Computed values

half-Heusler LuNiSb [F-43m]; DFT-HSE06; computed band gap 0.4 eV
Sc2CoNbO6 [C2/m]; DFT-PBE; formation energy -2.6 eV/atom
rhombohedral Mg₂InGa₃O₈ [R3̄m], ε_biax = +1.6% in the (0001) plane, all other strains zero; DFT-PBEsol; mean distance to the nearest neighbour 2.029 Å; shortest distance from Ga to its first shell of neighbours 2.020 Å; longest distance from Ga to its first shell of neighbours 2.071 Å
tetragonal AgCu₂AuSn₂ [I4mm]; PET-OMat-S (machine-learned potential); lowest optical phonon at the zone centre (negative if imaginary) 49.63 cm⁻¹
IrCu [P-6m2], -1.5% uniaxial strain along [1-100]; DFT-PBEsol; density of states within about 0.2 eV of the Fermi level 1.166 states/eV per atom; mean Fermi velocity 3.072 10⁵ m/s; energy relative to the unstrained cell 3.115 meV/atom; uniaxial stress, positive in tension -5.280 GPa
rock-salt tin monosulfide; PET-MAD-S 1.6 (machine-learned potential); volume 25 Å³/atom [expt.: volume = 24.39 Å³/atom (diffraction)]
orthorhombic ZrTiNbN₃ [Imm2]; PET-OMAD-S (machine-learned potential); volume 11 Å³/atom
CaGa5 [P-6m2]; DFT-PBEsol; formation energy 0.0 eV/atom
tetragonal lithium iron phosphate (LiFePO₄) [I4̄]; DFT-HSE06; largest spin moment on one atom 3.644 μB [expt.: LiFePO4 (olivine, Pnma): ordered moment = 3.8 μB (for Fe, neutron diffraction)]
HfWN2 [P-3m1]; DFT-r2SCAN; density of states at the Fermi level 0.167 states/eV per atom; mean Fermi velocity 4.343 10⁵ m/s
orthorhombic ordered Si₀.₅Ge₀.₅ [Pmm2], +1.6% (001) biaxial strain; Tersoff (force field); volume 22 Å³/atom
tetragonal SrCdO₂ [P4/mmm], at the lattice parameters of SrFeO₂; DFT-PBEsol; elastic constant C13 109.7 GPa; elastic constant C33 181.1 GPa; elastic constant C44 36.46 GPa; Poisson's ratio (Hill average) 0.344; longitudinal speed of sound in a polycrystal 6.582 km/s; transverse speed of sound in a polycrystal 3.208 km/s